DFT results

We ran DFT-LDA on Sb1 Sc1 Se3 (P21/m, no. 11) and found that its formation energy per atom is -0.98 eV atom⁻¹.
We ran HSE06+D3 on As2 S6 Ti1 (R3, no. 146) (+1.5% (0001) biaxial strain, out-of-plane dimension fixed) and found that its mean nearest-neighbour distance is 2.200 Å, its minimum first-shell distance around As is 2.169 Å and its maximum first-shell As–neighbour separation r_max is 2.346 Å.
We ran GGA-PBEsol on Hg1 Mg2 Se4 Zn1 (Pmm2, no. 25) and found that its formation energy per atom is -0.81 eV atom⁻¹.
When Al2 F6 Mo1 Na1 (Fm-3m, no. 225) (at the lattice parameters of NaMoTl2F6) is calculated with MVS, the magnetization M is 0.30 μ_B/atom.
We ran AM05 on Cl6 Pb2 Rb1 Tl1 (R3, no. 146) (at the lattice parameters of KTlPb2Cl6) and found that its calculated energy gap is 2.72 eV.
We ran r²SCAN on Ti2 W3 (R-3m, no. 166) and found that its wavenumber of the lowest-lying optical phonon at the Brillouin zone centre (negative if imaginary) is 149.6 cm-1.
When unstrained Ge1 Ir1 Ti1 (Pnma) is measured, the band gap is 0 eV (a metal, no gap). When Ge1 Ir1 Ti1 (P-6m2, no. 187) (+0.75% strain applied along the [0001] axis) is calculated with HSE, the calculated energy gap is 0.00 eV.
We ran r²SCAN on Br1 H1 I1 K1 (P63mc, no. 186) and found that its electron band mass is 0.43 mₑ.